DFT results

| Formula | Space group | System | Theory | Remark | Result | measured |
|---|---|---|---|---|---|---|
| cubic ScHgGe | F-43m | - | PET-MAD-S 1.6 (machine-learned potential) | - | energy of formation -0.20 eV per atom | - |
| orthorhombic WVC2 | Pmm2 | strained +3.6% in shear between [001] and [100] | SCAN | - | calculated band gap 0.00 eV | - |
| CaMg2As2 | P-3m1 | +1.6% biaxial strain in the (0001) plane, other dimensions held | HSE06@PBE | - | calculated band gap 1.86 eV | - |
| rutile (TiO2) | - | strained +1.5% in shear between [100] and [001] | PBEsol | - | hole mass (harmonic mean over directions) 2.952 m_e; energy relative to the unstrained cell 0.873 meV/atom; shear stress 1.795 GPa | unstrained TiO2 (anatase, I41/amd): hole mass 0.8 m_e (298 K) |
| La2FeSiO6 | P4/mmm | - | SCAN | - | density of states within about 0.2 eV of the Fermi level 0.167 states/eV per atom; spin polarisation near the Fermi level -54.65 %; largest spin moment on one atom 3.007 μB | - |
| monoclinic YNbO4 | P21 | - | r2SCAN | doubtful | mean distance to the nearest neighbour 2.015 Å; shortest distance from O to its first shell of neighbours 1.907 Å | - |
| rhombohedral CdCO3 | R-3c | in the ZnCO3 lattice | PBE | - | calculated band gap 3.64 eV | - |
| rhombohedral Sr2LaFeO6 | R-3 | - | PW91+U | - | net moment 0.30 μB per atom | - |
| AlNbO4 | P-4m2 | - | WC | doubtful | mean electron mass 0.70 electron masses | - |
| rhombohedral ordered Ga0.5Al0.5Sb | R3m | - | PBE+D3(BJ) | - | lowest optical phonon at the zone centre (negative if imaginary) 55.25 cm⁻¹ | - |
| hexagonal MoSSe | P-6m2 | - | optB88-vdW | - | energy of formation -0.87 eV per atom | - |
| cubic Sb | Pm-3m | - | PET-MAD-S 1.6 (machine-learned potential) | - | volume 29.3 Å³ per atom | volume 31.55 Å³/atom (diffraction) |